Simulation summary

## CsRbSnBr3I3 in C2
DFT-PBEsol results
conduction-band effective mass: 0.36 m₀

## PbAl2SnO6 in P4/mmm
DFT-r2SCAN results
E_f: -2.09 eV per atom

## MnCoNi2 in Pmmm, -2.4% [100] uniaxial strain
PET-OMat-S (machine-learned potential) results
average volume per atom: 11.2 A^3/atom

## ordered Pd2Ge0.5Sn0.5 in P-6m2
DFT-r2SCAN results
E_f: -0.42 eV per atom

## AsP, 2D slab
DFT-r2SCAN results
computed bandgap: 0.78 eV

## ZrTaTi2Si4 in Cmmm, +0.5% [100] uniaxial strain
PET-OMAD-S (machine-learned potential) results
average volume per atom: 15.4 A^3/atom

## MgCu2Se2 in P-4m2, +1% [100] uniaxial strain
rSCAN results
average volume per atom: 19.6 A^3/atom

## RuPt in P-6m2, at p = 2 GPa
DFT-r2SCAN results
relative volume change: -0.650 %

## CdMnTe2 in Cm, -0.75% biaxial strain in the (001) plane
DFT-PBE results
conduction-band effective mass: 0.16 m₀

## ordered Sn0.25Ge0.25Si0.5O2 in Imm2
DFT-PBE results
remark: doubtful: it includes the strain energy of another functional's geometry
E_f: -2.05 eV per atom

## ordered In0.5Ga1.5O3 in R3, +2% equibiaxial strain in (0001)
DFT-PBEsol results
strain along the (0001) plane normal: -1.579 %

## LiScN2F2 in P21/c
DFT-PBE results
average volume per atom: 12.1 A^3/atom

## InGa3N4 in Amm2, -0.5% biaxial strain in the (010) plane
DFT-PBE results
computed direct gap Eg,dir: 0.659 eV
experiment: InGa3N4 (alloy, P63mc): band gap 2.55 eV (film, 105 nm, 295 K, optical transmission)

## anti-CdI2-type Ag2F
DFT-PBEsol results
cell length a: 2.944 Å
lattice parameter c: 5.731 Å
crystallographic density Dx: 9.063 g/cm^3
nearest-neighbor distance averaged over all atoms: 2.451 Å
experiment: a = 2.977, c = 5.688 Å (20 K, neutron powder diffraction), density 8.6 g/cm³ (hexagonal)

## SrTiO3 in R3m, +1.5% equibiaxial strain in (11-20)
DFT-PBE results
remark: doubtful: the cells may differ in a second way, such as a distortion that only some of them made, so their differences needn't come from the stated change
wavenumber of the lowest-lying optical phonon at the Brillouin zone centre (negative if imaginary): 95.86 cm-1
⟨ε∞⟩: 5.681
direction-averaged n(0): 2.384
experiment: unstrained SrTiO3 (Pm-3m): electronic permittivity 6.1 (refractive index squared), refractive index 2.41 (visible light)

## Pb3C2Ge in P63mc
PET-OMat-S (machine-learned potential) results
wavenumber of the lowest-lying optical phonon at the Brillouin zone centre (negative if imaginary): 17.33 cm-1

## SnGe2Se3 in P-3m1, +3% biaxial strain in the (0001) plane, other dimensions held
AM05 results
total energy per atom referenced to zero strain: 16.58 meV atom⁻¹
direction-averaged in-plane stress σip (positive for tension): 3.636 GPa

## Cd5HgSe6 in P-3m1, constrained to the Cd5HgS6 lattice
DFT-PBEsol results
nearest-neighbor distance averaged over all atoms: 2.705 Å
mean distance between the selenium site and the 6 closest atoms: 2.708 Å

## wurtzite BN, +2% biaxial strain parallel to (11-20), zero out-of-plane strain
TPSS results
computed bandgap: 5.26 eV
experiment: unstrained BN (hexagonal, P63/mmc): band gap 6.0 eV

## WAsBr, 2D slab, +0.5% equibiaxial in-plane strain
rev-vdW-DF2 results
remark: doubtful
ionisation energy: 5.83 eV

## CaZrPd4P4 in C2/m, +1% equibiaxial strain in (100)
PW91 results
D(E) averaged from about 0.2 eV below to about 0.2 eV above EF: 0.344 states/eV per atom

## SrCaAsI in Pmm2, +1% biaxial strain parallel to (001), zero out-of-plane strain
optB88-vdW results
hole eff. mass (directional harmonic avg.): 0.863 m₀

## H2ZnO2, 2D slab
PBE+D3 results
wavenumber of the lowest-lying optical phonon at the Brillouin zone centre (negative if imaginary): 228.0 cm-1

## PtAs2 in C2/c, constrained to the NiAs2 lattice
DFT (LDA) results
nearest-neighbor distance averaged over all atoms: 2.297 Å
mean distance between the platinum site and the 4 closest atoms: 2.303 Å

## Cs4CaMn3F12 in R-3m
DFT-r2SCAN results
magnetic moment per atom: 0.25 μB per atom

## cubic double perovskite BaBiO3
DFT-PBEsol results
crystallographic density Dx: 7.876 g/cm^3
nearest-neighbor distance averaged over all atoms: 2.332 Å
cell length a: 8.729 Å
shortest Bi–X distance (X any atom): 2.131 Å
experiment: a = 8.776 Å (diffraction); BaBiO3 (orthorhombic): density 7.88 g/cm³

## In2AlGaO6 in R3
DFT-PBEsol results
E_f: -2.05 eV per atom

## ZnSe in P63/mmc
DFT (LDA) results
average volume per atom: 18.0 A^3/atom
experiment: ZnSe (F-43m): volume 22.76 Å³/atom (diffraction)

## γ-P3N5 in Imm2
DFT (LDA) results
E_f: -0.66 eV per atom
experiment: P3N5 (phase not stated): formation enthalpy -71.4 kcal/mol (relative to white phosphorus)

## Sc2O2Se in I4/mmm
DFT (LDA) results
elastic tensor component C33: 195.2 GPa
elastic tensor component C44: 11.83 GPa
hole eff. mass (directional harmonic avg.): 0.463 m₀

## RuFe3C4 in R3, -1.5% equibiaxial strain in (11-20)
AM05 results
computed direct gap Eg,dir: 0.439 eV

## VNb3S4Se4 in P-3m1
PBE+D3(BJ) results
magnetic moment per atom: 0.05 μB per atom